DFT results

InAsS3 [C2/m] (on the lattice of InSbS3) was studied in HSE06+D3(BJ), where its calculated VBM–CBM gap equals 1.65 eV.
Within DFT (LDA), hexagonal KHBr2 [P6_3/mmc] is found to have a mean electronic dielectric constant ε∞ of 2.414, an orientationally averaged refractive index in the long-wavelength limit of 1.554 and a birefringence Δn (ne − no) of 0.265.
Within DFT-HSE06, YAgTe2 [P2/m] is found to have an electron band mass of 0.39 m_0.
hcp Ti was studied in DFT-PBEsol, where its elastic-constant Debye temperature TD equals 399.7 K. Measurements on Ti (P63/mmc) find a Debye temperature of 420 K (compiled low-temperature limit).
In2GaBBi2Sb2 [Pmm2] was studied in DFT-r2SCAN, where its lowest zone-center optical phonon frequency (negative if imaginary) equals 34.46 1/cm.
Within M11-L, cubic Ca2AuSb [Fm-3m] is found to have a calculated VBM–CBM gap of 0.78 eV.
Within DFT-r2SCAN, tetragonal TaCuGe2 [P4/mmm] is found to have a density of 10.62 g/cm^3, a nearest-neighbor distance averaged over all atoms of 2.723 Å, an a of 4.176 Å, a unit cell dimension c of 3.495 Å and a mean distance between the germanium site and the 12 closest atoms of 2.800 Å.
Within DFT-PBEsol, tetragonal Cs2BaH4 [I4/mmm] is found to have a V/N of 28.6 A^3/atom.